Computed values

Task: estimate the DFT (r2SCAN) result for Ni$_{5}$Zn$_{2}$SiB$_{2}$ (P4/mbm).
Answer: net spin moment 0.0 Bohr magnetons per atom

Task: estimate the DFT (r2SCAN) result for CsSnP (P6$_{3}$mc).
Answer: cell volume per atom 34 Å³/atom

Q: What does DFT (r2SCAN) give for Fe$_{13}$O$_{20}$ (P2$_{1}$/c)?
A: The bulk modulus B$_{0}$ is 202 GPa.

Q: What does DFT (r2SCAN) give for a neutral magnesium vacancy defect in LiMg$_{2}$AlS$_{4}$ (Pmn2$_{1}$) (in the magnesium-rich limit)?
A: The defect formation enthalpy ΔH$_{f}$ is 6.7 eV.

Q: What does r²SCAN+rVV10 give for Ti$_{2}$CF$_{2}$ (R-3m)?
A: The mass density is 4.32 g/cc, the energy above the convex hull of competing phases is -16 meV atom⁻¹, the cohesive energy (E$_{coh}$) is 6.30 eV atom⁻¹ and the D(E$_{F}$) is 0.39 per eV per atom.

Experimentally, ZnO (P63mc) has a volume of 11.90 Å³/atom (293 K, diffraction).
Task: estimate the DFT (r2SCAN) result for wurtzite ZnO (P6$_{3}$mc).
Answer: cell volume per atom 12 Å³/atom

Task: estimate the hybrid DFT (HSE06) result for K2RuH6 (Fm-3m).
Answer: calculated band gap 2.6 eV

Q: What does r²SCAN+U give for MgV$_{2}$Si$_{4}$O$_{10}$(OH)F (P-1)?
A: The mass density is 3.10 g/cc and the energy above the convex hull of competing phases is 7 meV atom⁻¹.

Q: What does r²SCAN+rVV10 give for InSn$_{3}$ (P-4m2)?
A: The mass density is 7.15 g/cc, the energy above the convex hull of competing phases is 100 meV atom⁻¹, the cohesive energy (E$_{coh}$) is 3.16 eV atom⁻¹ and the D(E$_{F}$) is 0.48 per eV per atom.

Q: What does DFT (r2SCAN) give for Na$_{3}$Ga$_{4}$Nb$_{3}$N$_{10}$ (P3m1)?
A: The E$_{f}$ is -0.8 eV atom⁻¹.

Task: estimate the r²SCAN+rVV10 result for the (10-10) surface of ScGaS3 (P31c).
Answer: valence band maximum below the vacuum level 6.0 eV

Task: estimate the r²SCAN+rVV10 result for HgZn$_{2}$Be$_{2}$S$_{5}$ (C2).
Answer: E$_{f}$ -0.9 eV atom⁻¹